How well do first-principles methods describe Ba2ZnN2 (I4/mmm)?

### Volume
| source | value | notes |
|---|---|---|
| lab | 22.51 Å³/atom | diffraction |
| PBE+D4 | 22.21 Å³/atom | calculated |
| DFT (PBE) | 22.85 Å³/atom | calculated |
| r²SCAN+rVV10 | 22.13 Å³/atom | calculated |
| PET-MAD-S 1.6 (machine-learned potential) | 22.37 Å³/atom | calculated |
| SevenNet-0 (machine-learned potential) | 23.21 Å³/atom | calculated |
| DFT (PBEsol) | 21.91 Å³/atom | calculated |
| rev-vdW-DF2 | 22.25 Å³/atom | calculated |
| hybrid DFT (HSE06) | 22.49 Å³/atom | calculated |
| MACE-MPA-0 (machine-learned potential) | 22.93 Å³/atom | calculated |
| TPSS | 22.51 Å³/atom | calculated |
| DFT (LDA) | 21.14 Å³/atom | calculated |
| r²SCANh | 22.43 Å³/atom | calculated |
| DFT (r2SCAN) | 22.5 Å³/atom | calculated |
| PET-OMAD-S (machine-learned potential) | 21.89 Å³/atom | calculated |

### Lattice constant a
| source | value | notes |
|---|---|---|
| lab | 4.152 Å | diffraction |
| DFT (PBEsol) | 4.124 Å | calculated |
| DFT (r2SCAN) | 4.171 Å | calculated |
| DFT (PBE) | 4.2 Å | calculated |

### Lattice constant c
| source | value | notes |
|---|---|---|
| lab | 13.055 Å | diffraction |
| DFT (r2SCAN) | 12.94 Å | calculated |
| DFT (PBEsol) | 12.81 Å | calculated |
| DFT (PBE) | 12.96 Å | calculated |